DFT results

Ni-Cu compound NiCu [#187]; DFT-PBEsol; electron-phonon resistivity at 300 K 4.0 μΩ cm
La-Ag-Ga compound LaAgGa₆ [#123]; WC; formation energy from the elements -0.38 eV atom⁻¹
Cs₂SrPb₂Se₂S₂ [#12]; hybrid DFT (HSE06); calculated direct band gap 2.062 eV
niobium cobalt ruthenium silicide NbCoRuSi₂ [#119], lattice parameters set to NbCoNiSi₂ values; PET-OMat-S (machine-learned potential) (remark: without LO-TO splitting); ω_max(Γ) 572 cm^-1
NiBi2 [C2/m], at 1.5 GPa; hybrid DFT (HSE06); lowest ω_opt(Γ) (< 0 if imaginary) 56.19 cm^-1
hafnium palladium telluride HfPd₂Te₆ [#148]; PET-OMAD-S (machine-learned potential); G_VRH 9.49 GPa; E_VRH 26.20 GPa; maximum phonon frequency at Γ (simulation cell) 178.6 cm^-1; ν_VRH 0.380; longitudinal sound speed in the polycrystalline material 2.437 km s⁻¹; aggregate shear-wave velocity VS 1.073 km s⁻¹
orthorhombic calcium metagermanate perovskite, uniaxial strain ∥ [001]: -0.5%; rigid-ion Morse (force field); cell volume per atom 10.4 Å3/atom; vs experimental value: unstrained CaGeO3 (Pnma): volume = 10.32 Å³/atom (diffraction)
copper germanide Cu₅Ge [#155]; r2SCAN-L; formation energy from the elements 0.03 eV atom⁻¹
Ru-Ga compound Ru₂Ga₃ [#139]; optB88-vdW; electronic density of states near the Fermi level (within about 0.2 eV) 0.436 states/eV per atom
sodium lithium zirconium selenide NaLiZrSe₃ [#12], +0.8% isotropic strain within the (001) plane; DD-RSH-CAM; calculated bandgap energy 2.30 eV
wurtzite zinc(II) oxide, -3% isotropic strain within the (101̄0) plane; TASK; calculated bandgap energy 2.03 eV; vs experimental value: unstrained ZnO (hexagonal, P63mc): band gap = 3.3 eV
Ca₄BiSeSI [#119]; PET-OMAD-S (machine-learned potential); bulk modulus 42 GPa
BaZnAsH [P4/nmm]; rev-vdW-DF2 (remark: doubtful: the gap is so narrow that the bands may be crossed or inverted); calculated direct band gap 0.122 eV
Zr₄CN₃ [#166], +1.5% shear, axes [0001] and [11̄00]; DFT (r2SCAN); average nearest-neighbor distance 2.292 angstrom; shortest C nearest-neighbour distance 2.299 angstrom; longest center-to-vertex distance in the C coordination polyhedron 2.314 angstrom
Lu3C [Immm]; HISS; lowest ω_opt(Γ) (< 0 if imaginary) 95.90 cm^-1
Ir-In-Al compound Ir₅InAl₄ [#123]; DFT-PBEsol; lowest ω_opt(Γ) (< 0 if imaginary) 49.14 cm^-1; phonon-induced electrical resistivity parallel to the basal plane at 300 K 6.184 μΩ cm; c-axis resistivity due to electron-phonon scattering at 300 K 8.412 μΩ cm; electron-phonon coupling constant λ 0.145; conduction-electron mean free path at 300 K 36.46 nm
In₃NAs₂ [#156], (101̄0) in-plane biaxial strain of +2%, no out-of-plane cell relaxation; SCAN; electronic density of states near the Fermi level (within about 0.2 eV) 0.119 states/eV per atom
francium rhodium fluoride Fr₂RhF₅ [#123], -3% isotropic strain within the (001) plane; DFT (r2SCAN); total magnetic moment per atom 0.00 Bohr magnetons per atom
Ag₂AsS₃ [#44], -3% isotropic strain within the (100) plane; hybrid DFT (HSE06) (remark: doubtful: it relaxed to a cell whose proportions differ from the given one's by over 8%; without LO-TO splitting); ω_max(Γ) 404 cm^-1
Zr-Au-Ga compound Zr₃Au₂Ga [#123]; PET-OMat-S (machine-learned potential); cell volume per atom 19.4 Å3/atom
Sr-Zn-Al compound Sr₂ZnAl [#160]; DFT (r2SCAN); phonon-induced electrical resistivity parallel to the basal plane at 300 K 32.91 μΩ cm; c-axis resistivity due to electron-phonon scattering at 300 K 55.38 μΩ cm; electron-phonon coupling constant λ 0.394; conduction-electron mean free path at 300 K 5.056 nm
nickel palladium zinc arsenide NiPdZn₂As₂ [#115]; DFT (LDA); calculated bandgap energy 0.00 eV
cadmium mercury telluride Cd₄HgTe₅ [#160]; DFT (r2SCAN); orientationally averaged effective hole mass (harmonic average) 0.151 mₑ
GaN [P42/mnm]; hybrid DFT (HSE06); calculated bandgap energy 3.19 eV; vs experimental value: GaN (hexagonal, P63mc): band gap = 3.44 eV (298 K)